Calculated properties

Calculations on a neutral Y vacancy in YRu2Zn2C (P4/mmm) (24-atom cell) with DFT-HSE06 yield a density of states within about 0.4 eV of the Fermi energy of 0.341 states/eV per atom.
Calculations on AuCo8(001) (I4/mmm, tetragonal) (3.5 Å thin film) with HISS (remark: doubtful: the run may have ended in a false, metastable or unconverged electronic or spin state) yield a WF of 4.06 eV.
Calculations on a Pt dopant on a Rh site (Pt_Rh) in Rh4TiMg3 (P4/mmm, tetragonal) (site fraction 1/16) with DFT-r2SCAN yield a unit-cell edge length a of 4.346 Å, a c-axis lattice parameter of 6.196 Å, a mean distance between the dopant and its 14 nearest neighbours of 2.856 Å and a volumetric strain based on volume per atom of 0.262 %.
With DFT-PBEsol, we obtain for the (100) surface of NbPd (C2/m) (4.5 Å film) a WF of 4.43 eV.
With EAM (force field), we obtain for AlCu11(10-10) (P-62m, hexagonal) (3.8 Å thin film) a surface energy σ of 1.48 J/m².
Calculations on a Ni dopant on a Co site (Ni_Co) in CoRh9Cr2 (P4/mmm, tetragonal) (site fraction 1/4) with DFT-r2SCAN (remark: doubtful) yield a unit-cell edge length a of 3.767 Å, a c-axis lattice parameter of 11.32 Å, a mean distance between the dopant and its 12 nearest neighbours of 2.658 Å and a volumetric strain based on volume per atom of -0.003 %.
With DFT-PBEsol, we obtain for PtPdSi2 (P21/m) (remark: without LO-TO splitting) a highest Γ-point phonon frequency of 394 cm⁻¹.
Calculations on PdF3(10-10) (P321, trigonal) (15.6 Å thin film) with DFT-r2SCAN yield a calculated E_gap of 0.00 eV.
With optB86b-vdW, we obtain for the (110) surface of MgLaAgIn (F-43m) (10.3 Å film) a WF of 3.70 eV.
With DFT-HSE06, we obtain for Bi8AuNi3(0001) (R-3, rhombohedral) (7.5 Å thin film) (remark: doubtful: the cells may differ in a second way, such as a distortion that only some of them made, so their differences needn't come from the stated change) a WF of 4.23 eV.
With r2SCAN+rVV10, we obtain for CrZrVHfN4 (Pmm2, orthorhombic) a ΔHf of -1.54 eV per atom.
With DFT-r2SCAN, we obtain for Sc2SbSe(001) (Pnma, orthorhombic) (13.4 Å thin film) a WF of 2.38 eV.
In experiments on In0.5Ga0.5N (alloy, wurtzite, P63mc), the band gap is 1.75 eV (film, 295 K, optical absorption). With WC, we obtain for a neutral N vacancy (V_N) (site 2 of 4) in ordered In0.5Ga0.5N (Cc, monoclinic) (32-atom simulation cell) a calculated width of the largest electronic gap close to EF of 1.425 eV and a calculated occupied-unoccupied gap of 0.000 eV.
With SevenNet-l3i5 (machine-learned potential), we obtain for KCsO8Cl2 (R-3m, rhombohedral) a ΔHf of -0.64 eV per atom.
With SCAN+rVV10, we obtain for Ag2Au5Pd2(100) (C2/m, monoclinic) (8.5 Å thin film) (remark: doubtful) a WF of 5.03 eV.
With rev-vdW-DF2, we obtain for Sn2Al2GaRhSc3(010) (Amm2, orthorhombic) (12.0 Å thin film) a density of states within about 0.2 eV of the Fermi energy of 0.501 states/eV per atom.
With MS-PBEl, we obtain for a N dopant on an O site (N_O) (5-fold site) in TiCa6O8 (Fm-3m, cubic) (6.25% N-doped) (remark: doubtful: the cells may be in different spin or electronic states, so their differences needn't come from the stated change) a calculated width of the largest electronic gap close to EF of 2.513 eV and a calculated occupied-unoccupied gap of 0.489 eV.
Calculations on In2Ag6Au3(001) (C2/m, monoclinic) (10.1 Å thin film) with PET-OMAD-S (machine-learned potential) yield a surface energy σ of 1.06 J/m².
With BEEF-vdW, we obtain for a (11-20) slab of PtCo3Rh (thickness: approx. 8 Å) a density of states within about 0.2 eV of the Fermi energy of 1.216 states/eV per atom, a spin polarization around the Fermi energy of -38.73 % and a maximum atom-resolved spin moment of 1.939 Bohr magnetons.
With DFT-HSE06, we obtain for Au4Mg5Ge(110) (P4/mmm, tetragonal) (9.2 Å thin film) a density of states within about 0.2 eV of the Fermi energy of 0.309 states/eV per atom.
Calculations on a (100) slab of BiAu4Pd4 (thickness ≈ 9 Å, indices referred to the ordered cell, Cd substituted for the outermost Au) with HISS yield a WF of 4.41 eV.
Calculations on a Li dopant on a Nb site (Li_Nb) in Au2Nb (P6/mmm, hexagonal) (site fraction 1/9) with DFT-r2SCAN (remark: doubtful) yield a ΔE_sub of -0.07 eV.
With DFT-HSE06, we obtain for Zn2Au2Pd5(010) (C2/m, monoclinic) (6.0 Å thin film) a WF of 4.80 eV.
With vdW-DF2, we obtain for GaMg2(0001) (P6_3/mmc, hexagonal) (7.2 Å thin film) (remark: doubtful) a density of states within about 0.2 eV of the Fermi energy of 0.584 states/eV per atom.